crystal & symmetry & system & measured & theory & remark & result \\
\hline
BaSiN2 & Cmce & - & optical gap = 4.1 eV (roughly, at an unstated temperature) & an optimally tuned hybrid with spin-orbit coupling & - & calculated band-gap energy 4.57 eV \\
Pt6Ni5 & P1 & - & - & DFT (r2SCAN) & 74% if the elements aren't told apart & percentage of total facet area from the dominant form in the equilibrium morphology 19 % \\
(11-20) InZnON surface & P3m1 & - & - & r2SCAN+rVV10 & - & ionization potential (IP) 5.53 eV \\
gamma-LiFeO2 & I41/amd & - & - & r2SCAN+U & - & net magnetization 0.00 μB per atom \\
InBiTe & Pnma & - & - & hybrid DFT (HSE06) & - & net magnetization 0.00 μB per atom \\
gamma-Ge3N4 & Fd-3m & - & - & the study of doping limits (r2SCAN, against HSE06's band edges) & - & EC − EF at the n-type doping limit -0.28 eV; p-type Fermi level limit above Ev 0.59 eV; lower of the two doping limits, each measured into the gap from its band edge -0.28 eV \\
FeK2F5 & C2/m & - & - & r2SCAN+U & - & K0 40 GPa \\
Bi16MoMg7Ca16 & P1 & - & - & r2SCAN+rVV10 & - & density 5.75 g/cm^3; E_hull (compound itself excluded from the hull) 61 meV per atom; atomization energy per atom 3.19 eV atom⁻¹; density of states at the Fermi level 0.00 per eV per atom \\
AcGaO3 & Pm-3m & neutral O vacancy & - & DFT (r2SCAN) & - & change in total supercell magnetisation on introducing a vacancy 0.00 μB \\
NdPa2O6 & Immm & - & - & hybrid DFT (HSE06) & 4f levels left out & calculated smallest direct band-gap energy Eg,dir 1.21 eV \\
Fe2Sr3TeO9 & C2/m & elements: metals & - & DFT (r2SCAN) & - & formation energy E_f of the most favorable swap defect between two different elements 1.69 eV \\
SrSiN2 & P21/c & - & optical gap = 4.2 eV (roughly, at an unstated temperature) & evGW0 from r2SCAN & - & evGW0 direct band gap 4.97 eV \\